Simulation summary

crystal & space group & system & measured & functional & remark & result \\
\hline
Ba2H2O2ClBr & P3m1, trigonal & at the lattice parameters of Sr2H2O2ClBr & - & GGA-PBEsol & without LO-TO splitting & top optical phonon 3650 cm⁻¹ \\
Mn4Pd3Ni & P4/mmm, tetragonal & - & - & GGA-PBEsol & - & density of states within about 0.2 eV of the Fermi level 0.476 states/eV per atom; spin polarisation near the Fermi level -36.53 %; largest spin moment on one atom 3.943 μB \\
aluminum phosphate (AlPO4) & P21, monoclinic & - & AlPO4 (P3121): volume = 12.89 Å³/atom (diffraction) & HSE & - & volume 16.0 Å³ per atom \\
Nb2CuAl & I4/mmm, tetragonal & - & - & GGA-PBEsol & without LO-TO splitting & top optical phonon 365 cm⁻¹ \\
Sc2InAlN4 & P3m1, trigonal & - & - & GGA-PBEsol & - & energy of formation -1.21 eV per atom \\
strontium orthosilicate (Sr2SiO4) & Fddd, orthorhombic & - & - & MS0 & - & volume 15.3 Å³ per atom \\
Co5Si & Amm2, orthorhombic & - & - & MACE-MPA-0 (machine-learned potential) & - & volume 10.7 Å³ per atom \\
CaPdCu & Imma, orthorhombic & - & - & HSE12s & - & calculated band gap 0.00 eV \\
gallium antimonide (GaSb) & P42/mnm, tetragonal & - & - & PET-OMAD-S (machine-learned potential) & - & volume 30.2 Å³ per atom \\
ferrous pyrophosphate (Fe2P2O7) & C2/m, monoclinic & - & - & SCAN & doubtful: it includes the strain energy of another functional's geometry & energy of formation -2.11 eV per atom \\
Cs2SrZn2Se4 & C2/m, monoclinic & - & - & HSE12 & - & calculated band gap 3.11 eV \\
ordered Mg0.5Hg0.5O & R-3m, rhombohedral & pressure: 4 GPa & - & AM05 & - & volume 12.9 Å³ per atom \\
As4S3O & P1, triclinic & (001) plane strained biaxially by -1.5% & - & PET-OMAD-S+D3(BJ) (machine-learned potential) & - & lowest optical phonon at the zone centre (negative if imaginary) 46.35 cm⁻¹ \\
LaRuCuB2 & I-4m2, tetragonal & - & - & HSE & without LO-TO splitting & top optical phonon 550 cm⁻¹ \\
Li3TaSe2Te2 & Cmm2, orthorhombic & uniaxial strain ε = +0.75% along [010] & - & r²SCAN & without LO-TO splitting & top optical phonon 379 cm⁻¹ \\
HfZrTa2V4Ge4 & I4mm, tetragonal & - & - & rSCAN & doubtful: it includes the strain energy of another functional's geometry & energy of formation -0.59 eV per atom \\